Simulation summary

DFT-PBEsol gives a neutral As vacancy (VAs) (site 2 of 4) in In2Al5As7 [I-4m2, tetragonal] (supercell of 28 atoms) (remark: doubtful) a net spin moment of the cell of 0.466 μB and a largest spin moment on one atom of 0.032 μB.
DFT-PBEsol predicts that a neutral Be-on-Au antisite (BeAu) in AuBeSb [Cmc2_1, orthorhombic] (24-atom simulation cell, with respect to the elemental phases) has a formation energy of 1.32 eV.
DFT-PBEsol predicts that In substituting for Sn in SnGe [F-43m] (1 in 16) has a lattice constant a of 6.113 Å, a mean distance from the doped site to its 4 nearest neighbours of 2.622 Å and a change in volume per atom of -0.164 %.
DFT (LDA) gives LaYO3 [P3m1, trigonal] a computed smallest direct gap of 4.316 eV.
DFT-PBE gives TaWS2Se2 [P3m1, trigonal] a density of states within about 0.4 eV of the Fermi level of 0.351 states/eV per atom.
rev-vdW-DF2 predicts that the (001) surface of tetragonal WSi2 [I4/mmm] (15.7 Å film) has a work function of 4.68 eV. In experiments on WSi2 (I4/mmm), the work function is 4.7 eV (approximate mid-value of reported values).
DFT-PBE gives neutral H in an interstitial position (H_i) in double perovskite Ba2NaOsO6 (supercell of 30 atoms) (remark: doubtful) a density of states within about 0.4 eV of the Fermi level of 0.403 states/eV per atom, a spin polarisation near the Fermi level of 60.57 % and a net spin moment of the cell of 3.809 μB.
DFT-PBE gives a (100)-oriented ZrSiO4 surface [I-4m2, tetragonal] (film thickness 3.8 Å) a computed band gap of 3.69 eV. Measurements on bulk ZrSiO4 (I41/amd) find a band gap of 7.1 eV (estimate from synchrotron-excited luminescence spectra).
SevenNet-l3i5 (machine-learned potential) predicts that Ca3BN3 [P4/mmm] has a formation energy of -1.12 eV/atom.
WC gives a (111)-oriented Al3Ag surface [Pm-3m, cubic] (film thickness 9.4 Å) (remark: doubtful: it includes the strain energy of another functional's geometry) a surface energy of 0.74 J/m2.
DFT-r2SCAN predicts that the (100) surface of LaCu2Si2 [I4/mmm] (6.2 Å film) (remark: doubtful) has a density of states within about 0.2 eV of the Fermi level of 0.563 states/eV per atom.
DFT-PBE gives KLiTi4O8 [F-43m, cubic] a lattice constant a of 8.780 Å.
DFT-HSE06 gives a (11-20)-oriented In2NP surface [P3m1, trigonal] (film thickness 3.9 Å) a computed smallest direct gap of 2.530 eV.
DFT (LDA) gives a thin (010)-oriented layer of CaF2 (t ≈ 8 Å, outermost F atoms replaced with H) an electron affinity of 2.69 eV.
DFT-PBE predicts that YAl3P3N [Cm, monoclinic] has a hole mass (harmonic mean over directions) of 0.490 m_e and an energy of mixing from YAl3N4 and YAl3P4 in the Cm structure of -81.11 meV/atom.
DFT-PBE gives trigonal Te [P3_121, trigonal] a computed band gap of 0.16 eV. Experimentally, it has a band gap of 0.32 eV (298 K).